Computed values

Task: estimate the PBEsol result for KMg4Sb3 [R-3m].
Answer: hole conductivity effective mass (directional harmonic mean) 0.258 m_0, arithmetic mean of the Voigt and Reuss shear moduli 19.01 GPa, Hill-averaged Young's modulus 46.88 GPa, elastic stiffness c11 65.89 GPa and elastic stiffness c12 25.09 GPa

Q: What does PET-MAD-S 1.6+D3(BJ) (machine-learned potential) give for GaVO4 (gallium orthovanadate) [Cmcm, orthorhombic]?
A: The arithmetic mean of the Voigt and Reuss shear moduli is 62.90 GPa, the Hill-averaged Young's modulus is 158.7 GPa, the Hill-averaged Poisson ratio is 0.261, the polycrystalline longitudinal sound velocity is 6.580 km/s, the polycrystalline transverse sound velocity is 3.740 km/s and the Debye temperature (elastic) is 550.6 K.

Q: What does AK13 give for CsIrTe2 (cesium iridium telluride) [P-3m1, trigonal]?
A: The calculated minimum vertical band gap is 1.736 eV.

Experiment gives Li2MgSnSe4 (orthorhombic) a band gap of 2.62 eV.
Q: What does HSE06 give for Li2MgSnSe4 (lithium magnesium tin selenide) [P2/m, monoclinic]?
A: The calculated band gap is 0.6 eV.

Q: What does r²SCAN+D3(BJ)-ATM give for Ag2SI4 [I4/m]?
A: The calculated minimum vertical band gap is 1.639 eV.

Task: estimate the r²SCAN result for MgMoO4 (magnesium molybdate) [C2/c, monoclinic] (remark: doubtful).
Answer: conduction-band effective mass 4.38 m_0

Q: What does r²SCAN give for Ge2Si [Imm2, orthorhombic]?
A: The atomic volume is 22 Å^3/atom.

Task: estimate the B3PW91 result for TiSi2C3 [P3m1, trigonal] (-3% strain along [0001], no Poisson relaxation).
Answer: calculated band gap 2.5 eV

Task: estimate the r²SCAN result for ZnAlSbTe [R3m, rhombohedral] (uniaxial strain ∥ [1-100]: -2%).
Answer: strain energy 2.773 meV per atom and axial stress under uniaxial loading (tensile positive) -1.521 GPa

Q: What does LDA give for Sn3Te5Se [R3, rhombohedral]?
A: The electronic density of states near the Fermi level (within about 0.4 eV) is 0.498 states/eV per atom, the arithmetic mean of the Voigt and Reuss shear moduli is 13.47 GPa, the Hill-averaged Young's modulus is 37.31 GPa, the highest Gamma-point phonon wavenumber of the calculated cell is 157.8 cm-1, the mixing energy relative to SnSe2 and SnTe2 in the P-3m1 structure is 12.73 meV per atom and the Hill-averaged Poisson ratio is 0.385.

As measured, HfSiO4 (I41/amd) has a static permittivity of 9.71 (powder, LCR meter at 1 MHz).
Q: What does PBEsol give for hafnon (hafnium orthosilicate)?
A: The static dielectric constant ε_0 is 12.

Task: estimate the MS0 result for Sr2SiO4 (distrontium silicate) [Fddd, orthorhombic].
Answer: calculated minimum vertical band gap 4.896 eV

Task: estimate the PBEsol result for Mg5InGa [P4/mmm] (remark: without LO-TO splitting).
Answer: top zone-centre optical mode 260 cm-1

Q: What does EAM (force field) give for Ta2W4Ti [R-3m]?
A: The atomic volume is 17 Å^3/atom.

Task: estimate the r²SCANh result for ordered Cs0.5K0.5CdAs [P-3m1, trigonal].
Answer: calculated band gap 0.6 eV

Task: estimate the r²SCAN+SOC result for Zr8CuRuRh2 [I4/mmm].
Answer: electronic density of states near the Fermi level (within about 0.4 eV) 0.738 states/eV per atom

Task: estimate the PBEsol result for trigonal barium silicide [P-3m1, trigonal] (under 0.5 GPa).
Answer: electronic density of states near the Fermi level (within about 0.2 eV) 0.378 states/eV per atom, Fermi-surface average of v_F 5.773 10⁵ m/s, arithmetic mean of the Voigt and Reuss shear moduli 40.73 GPa, Hill-averaged Young's modulus 99.69 GPa, elastic stiffness c11 123.7 GPa and elastic stiffness c12 39.20 GPa

Task: estimate the LDA result for ZrVS4 (zirconium vanadium sulfide) [P2/m, monoclinic].
Answer: electronic density of states near the Fermi level (within about 0.2 eV) 0.634 states/eV per atom, spin polarization ratio near the Fermi energy 78.29 % and largest local spin magnetic moment μ_spin 0.934 μ_B

Q: What does r²SCAN give for TaNbSi2C4 [P3m1] (-3% biaxial strain in the (10-10) plane)?
A: The strain energy is 32.22 meV per atom and the mean in-plane stress σ_∥ (positive = tensile) is -14.52 GPa.

Q: What does r²SCAN give for In4BiSb2Se [I-42m, tetragonal] (+1% equibiaxial strain in (100)) (remark: without LO-TO splitting)?
A: The top zone-centre optical mode is 164 cm-1.

Task: estimate the optB86b-vdW result for PdNb2S6 [C2/m].
Answer: electronic density of states near the Fermi level (within about 0.2 eV) 0.170 states/eV per atom

Q: What does HISS give for ordered W0.5Mo0.5SiC2 [P3m1, trigonal] (+2% strain along [0001], no Poisson relaxation)?
A: The electronic density of states near the Fermi level (within about 0.2 eV) is 0.228 states/eV per atom, the strain energy is 7.783 meV per atom and the axial stress under uniaxial loading (tensile positive) is 10.98 GPa.

Task: estimate the HISS+SOC result for Na2LiInI4 (sodium lithium indium iodide) [I4/mmm, tetragonal].
Answer: Debye temperature (elastic) 146.5 K

Task: estimate the HSE06 result for Ag5AuZn4 [C2].
Answer: atomic volume 16 Å^3/atom

Task: estimate the SevenNet-l3i5 (machine-learned potential) result for BaRuPb2O6 (barium ruthenium lead oxide) [R-3, rhombohedral].
Answer: incompressibility 73 GPa

Task: estimate the r²SCAN+SOC result for ordered Ru2CS0.5Se0.5 [P-6m2, hexagonal].
Answer: calculated band gap 0.0 eV

Q: What does SevenNet-l3i5 (machine-learned potential) give for MoFe2ScN (molybdenum iron scandium nitride) [P4/mmm, tetragonal] (remark: not the ground state)?
A: The arithmetic mean of the Voigt and Reuss shear moduli is 46.20 GPa, the Hill-averaged Young's modulus is 127.3 GPa, the elastic stiffness c11 is 274.9 GPa, the elastic stiffness c12 is 153.6 GPa, the elastic stiffness c13 is 108.2 GPa and the elastic stiffness c33 is 279.7 GPa.

Task: estimate the HSE12s+SOC result for Zr2Se (zirconium selenide) [P4/nmm, tetragonal].
Answer: calculated band gap 0.0 eV

Task: estimate the optB88-vdW result for GeO [Pmn21] (remark: without LO-TO splitting).
Answer: top zone-centre optical mode 563 cm-1

Q: What does r²SCAN give for cubic potassium tantalum oxide (uniaxial strain ∥ [110]: +1%)?
A: The lowest Γ-point phonon frequency excluding acoustic modes (imaginary reported as negative) is -55.47 cm-1.

Task: estimate the PBEsol result for ScHfIr2 intermetallic [Cmmm, orthorhombic].
Answer: room-temperature resistivity 12 μΩ-cm

Task: estimate the AM05 result for La2Cu3Ge (lanthanum copper germanide) [Pmm2, orthorhombic] (lattice fixed to that of La2Zn3Ge).
Answer: calculated band gap 0.0 eV